Crystal & Symmetry & System & Method & E$_{form}$ [eV atom⁻¹] & measured \\
\hline
YO (yttrium(II) oxide) & Fm$\bar{3}$m & spin-paired calculation & r2SCAN+rVV10 & -3.07 & - \\
silver hafnium nitride AgHf$_{23}$N$_{12}$ & Pmm2 & - & DFT-PBEsol & -1.24 & - \\
AlSbI$_{6}$ & P2$_{1}$/m & - & r2SCAN+rVV10 & -0.48 & - \\
tetragonal strontium hafnium oxide & - & - & r2SCAN+rVV10 & -3.71 & SrHfO3 (Pnma): formation enthalpy = -1784 kJ/mol (298 K, Kubaschewski's thermochemical tables) \\
ruthenium niobium oxide RuNbO$_{4}$ & I4$_{1}$md & - & DFT-r2SCAN & -2.12 & - \\
Ti-Au-Al compound Ti$_{2}$AuAl & I4/mmm & - & DFT-r2SCAN & -0.52 & - \\
Ir-Be-Ga compound Ir$_{4}$BeGa$_{3}$ & P4/mmm & - & DFT-r2SCAN & -0.50 & - \\
lanthanum praseodymium cobalt arsenide LaPr$_{3}$Co$_{8}$As$_{8}$ & P4/mmm & - & DFT-r2SCAN & -0.74 & - \\
Ca$_{8}$ZrTi$_{7}$Te$_{8}$O$_{48}$ & P312 & - & r2SCANh & -2.46 & - \\
Pr-Pt compound Pr$_{2}$Pt$_{3}$ & Cmce & - & DFT-r2SCAN & -1.12 & - \\
Y-Zn-Al compound Y$_{3}$Zn$_{4}$Al$_{7}$ & C2/m & - & DFT-r2SCAN & -0.45 & - \\
calcium iron iridium boride Ca$_{2}$FeIr$_{5}$B$_{2}$ & P4/mbm & - & DFT-r2SCAN & -0.48 & - \\
cadmium beryllium selenide Cd$_{4}$BeSe$_{5}$ & I$\bar{4}$ & - & DFT (LDA) & -0.59 & - \\
Bi3InO6 & Cmc21 & - & DFT-HSE06 & -1.15 & - \\
Hg$_{8}$Cd$_{15}$PtSe$_{16}$S$_{8}$ & P1 & - & r2SCAN+rVV10 & -0.50 & - \\
yttrium nickel germanide Y$_{2}$Ni$_{12}$Ge$_{7}$ & P$\bar{6}$ & spin-paired calculation & r2SCAN+rVV10 & -0.49 & - \\